## intermetallic NbMo₇ [P4/mmm, no. 123], +1.2% shear strain between [100] and [001]
r2SCAN-L results
electronic DOS in a window of about ±0.2 eV centered on the Fermi energy: 0.547 states/eV per atom

## LiSbS [P2₁/m, no. 11]
DFT (LDA) results
formation enthalpy: -0.79 eV/atom

## Tl2VI5Br [I4mm]
DFT-PBEsol results
maximum site-projected spin moment: 1.230 μB

## TaNb2WTe8 [Imm2]
r2SCAN+rVV10 results
formation enthalpy: -0.37 eV/atom

## Tl2TeS4 [C2/m]
HSE06+D3 results
calculated minimum direct band gap: 1.669 eV

## intermetallic AuAgGa₂ [Cmcm, no. 63]
PET-OMat-S (machine-learned potential) results
volume per atom: 18.3 Å³/atom

## monoclinic GaTe [C2/m]
rev-vdW-DF2 results
volume per atom: 30.4 Å³/atom
measured: volume = 29.94 Å³/atom (diffraction)

## C₁₈H₈N₄O₂ [C2/m, no. 12], at 2 GPa
optB86b-vdW results
direction-averaged hole mass m_h (harmonic mean): 1.753 m0